* 1T-IrTe2, +0.75% (11-20) biaxial strain: DFT-r2SCAN electronic DOS in a window of about ±0.2 eV centered on the Fermi energy 0.551 states/eV per atom, ⟨vF⟩ 5.835 10⁵ m/s
* Re2SSe3, sheet: DFT-PBE electronic DOS in a window of about ±0.2 eV centered on the Fermi energy 0.235 states/eV per atom
* Ni5Fe2 in C2/m, +4.5% biaxial (001) strain at constant perpendicular cell length: DFT-PBE electronic DOS in a window of about ±0.2 eV centered on the Fermi energy 1.128 states/eV per atom, DOS spin polarization near EF -70.36 %, largest single-site spin moment (m_max) 2.870 μB
* Co in Cmcm: MS2 electronic DOS in a window of about ±0.2 eV centered on the Fermi energy 0.717 states/eV per atom, ⟨vF⟩ 3.893 10⁵ m/s, DOS spin polarization near EF -57.60 %, largest single-site spin moment (m_max) 1.797 μB; vs measured: Co (P63/mmc): ordered moment = 1.72 μB (for Co, 0 K, neutron diffraction)
* WVO5 in Amm2, fixed SnWO5 cell: PW91 electronic DOS in a window of about ±0.2 eV centered on the Fermi energy 0.206 states/eV per atom, DOS spin polarization near EF 84.93 %, largest single-site spin moment (m_max) 1.057 μB
* Ga5CoHf in P4/mmm: PW91 electronic DOS in a window of about ±0.2 eV centered on the Fermi energy 0.383 states/eV per atom
* AlCuNiTi in P4mm: WC electronic DOS in a window of about ±0.2 eV centered on the Fermi energy 0.844 states/eV per atom, ⟨vF⟩ 3.530 10⁵ m/s, DOS spin polarization near EF 10.71 %, largest single-site spin moment (m_max) 0.279 μB
* HfAgS2 in R3m: revPBE electronic DOS in a window of about ±0.2 eV centered on the Fermi energy 0.444 states/eV per atom, ⟨vF⟩ 4.639 10⁵ m/s
* RuCoAl2 in P4/mmm, +2% uniaxial strain along [110], other dimensions held: DFT-PBE electronic DOS in a window of about ±0.2 eV centered on the Fermi energy 0.577 states/eV per atom, ⟨vF⟩ 4.150 10⁵ m/s
* Au3Cd in Pm-3m: DFT-PBE (remark: doubtful) electronic DOS in a window of about ±0.2 eV centered on the Fermi energy 0.318 states/eV per atom, ⟨vF⟩ 11.29 10⁵ m/s
* Zn2AuCr in P4/mmm: r2SCAN+rVV10 (remark: not the ground state) electronic DOS in a window of about ±0.2 eV centered on the Fermi energy 0.305 states/eV per atom, ⟨vF⟩ 6.103 10⁵ m/s, DOS spin polarization near EF 25.44 %, largest single-site spin moment (m_max) 3.641 μB
* WVGe2Si2 in Amm2: DFT-PBEsol electronic DOS in a window of about ±0.2 eV centered on the Fermi energy 0.344 states/eV per atom
* Ag3Sn in Fm-3m: DFT-PBEsol electronic DOS in a window of about ±0.2 eV centered on the Fermi energy 0.222 states/eV per atom, ⟨vF⟩ 11.53 10⁵ m/s
* Ge2V2Te5 in P-3m1: rev-vdW-DF2 (remark: doubtful) electronic DOS in a window of about ±0.2 eV centered on the Fermi energy 0.832 states/eV per atom
* AlBSb2 in C2/m: DFT (LDA) electronic DOS in a window of about ±0.2 eV centered on the Fermi energy 0.131 states/eV per atom
* Ag3Sb in Pmm2, +1% biaxial strain in the (100) plane: DFT-PBE electronic DOS in a window of about ±0.2 eV centered on the Fermi energy 0.310 states/eV per atom, mean biaxial stress (tension positive) 0.958 GPa
* PdGe in P63/mmc, initial structure: wurtzite: DFT-PBE (remark: doubtful) electronic DOS in a window of about ±0.2 eV centered on the Fermi energy 0.594 states/eV per atom, ⟨vF⟩ 6.395 10⁵ m/s
* TiWRh2 in P4/mmm: DFT-PBEsol electronic DOS in a window of about ±0.2 eV centered on the Fermi energy 0.887 states/eV per atom, ⟨vF⟩ 4.111 10⁵ m/s
* InAgLa2Sb4 in P-4m2, at 6 gigapascals: DFT-PBEsol electronic DOS in a window of about ±0.2 eV centered on the Fermi energy 0.457 states/eV per atom
* MnCoSi in F-43m: DFT-PBEsol electronic DOS in a window of about ±0.2 eV centered on the Fermi energy 0.777 states/eV per atom, ⟨vF⟩ 3.222 10⁵ m/s, DOS spin polarization near EF -40.74 %, largest single-site spin moment (m_max) 2.629 μB; vs measured: MnCoSi (Pnma): ordered moment = 2.6 μB (for Mn, at 4.2 K, by neutron diffraction)
* InNdSr2 in Fm-3m: DFT-r2SCAN electronic DOS in a window of about ±0.2 eV centered on the Fermi energy 3.883 states/eV per atom, ⟨vF⟩ 0.457 10⁵ m/s, DOS spin polarization near EF 98.51 %, largest single-site spin moment (m_max) 3.472 μB
* B2 AlRu in Pm-3m: revPBE electronic DOS in a window of about ±0.2 eV centered on the Fermi energy 0.781 states/eV per atom, ⟨vF⟩ 5.630 10⁵ m/s
* CoAlY2O6 in P-6m2, fixed Y2MnCoO6 cell: DFT-PBEsol electronic DOS in a window of about ±0.2 eV centered on the Fermi energy 0.453 states/eV per atom, DOS spin polarization near EF -85.45 %, largest single-site spin moment (m_max) 1.497 μB
* GaAlNAs in R3m: r2SCAN+D3(BJ) electronic DOS in a window of about ±0.2 eV centered on the Fermi energy 0.126 states/eV per atom